DFT results

formula	symmetry	system	functional	result	measured
tetragonal C8H32N4O16P4	I-4, #82	-	r2SCAN+D3(BJ)	lattice constant a 10.52 Å; lattice constant c 10.02 Å; density 1.690 g/cm³; mean distance to the nearest neighbour 1.170 Å; shortest distance from N to its first shell of neighbours 1.033 Å; longest distance from N to its first shell of neighbours 1.042 Å	a = 10.746, c = 10.071 Å (diffraction structure refinement)
PbTiGeO5	C2/c	at 4 GPa	DFT-r2SCAN	lattice constant a 6.772 Å; lattice constant b 9.073 Å; lattice constant c 7.176 Å; density 6.685 g/cm³; mean distance to the nearest neighbour 1.867 Å; longest distance from O to its first shell of neighbours 1.996 Å	-